SG4 predicts that BaCaAs2 (P-6m2) has a compression modulus of 43 GPa. DFT (PBEsol) predicts that B19 TiPd (Pmma) has a V/N of 15.1 Å³ per atom. Experimentally, TiPd (Pm-3m) has a volume of 16.08 Å³/atom (diffraction). evGW0@PBEsol predicts that LaPbSbO6 (P312, no. 149) (at 15 GPa) has a calculated bandgap energy of 4.23 eV. vdW-DF2 gives CoPt8 (I4/mmm, no. 139) a V/N of 16.9 Å³ per atom. DFT (PBEsol) gives CdAlSbSe (R3m) a compression modulus of 52 GPa. PET-OMAD-S (machine-learned potential) predicts that kesterite Cu2ZnSnSe4 (I-4) (-1% uniaxial strain along [001]) has an elastic strain energy of 0.265 meV/atom and a uniaxial stress (+ tensile, − compressive) of -0.372 GPa. HSE06 hybrid DFT predicts that Ba2IrZnO6 (Fm-3m, no. 225) (at 12 GPa) (remark: not the ground state) has a net spin moment of 0.30 μB per atom. N12 predicts that NaLuO2 (P63/mmc) (at 2 GPa) (remark: without LO-TO splitting) has a highest Γ-point phonon frequency of 520 cm⁻¹. AM05 gives ScAuSi (F-43m, no. 216) a heat of formation of -0.70 eV atom⁻¹. DFT-LDA gives Sn2Ge2STe3 (R3m, no. 160) (+3% biaxial strain in the (0001) plane) a calculated bandgap energy of 0.20 eV. r2SCAN+D3(BJ)-ATM gives Ca2CdTeO6 (R3, no. 146) a V/N of 13.1 Å³ per atom. PET-OMat-S (machine-learned potential) predicts that TiCu4Al3 (P4/mmm, no. 123) has a V/N of 13.5 Å³ per atom. DFT (PBEsol) gives CaMgAu2In2 (P-3m1, no. 164) a frequency of the lowest Γ-point optical mode (negative values denote imaginary frequencies) of 43.75 cm⁻¹. r2SCAN+SOC gives NbWAl (Fmm2, no. 42) a calculated bandgap energy of 0.00 eV. HSE12s gives RuCuAl2 (Fm-3m, no. 225) a mean density of states in a window of roughly ±0.2 eV centred on EF of 0.301 states/eV per atom and a mean magnitude of the group velocity on the Fermi surface of 9.349 10⁵ m/s. r2SCAN+D3(BJ) predicts that Ga2O3 (Ia-3) (remark: without LO-TO splitting) has a highest Γ-point phonon frequency of 731 cm⁻¹. When Ga2O3 (monoclinic beta, C2/m) is measured, the highest zone-centre phonon is 766.7 cm⁻¹ (single crystal, 300 K, Raman scattering).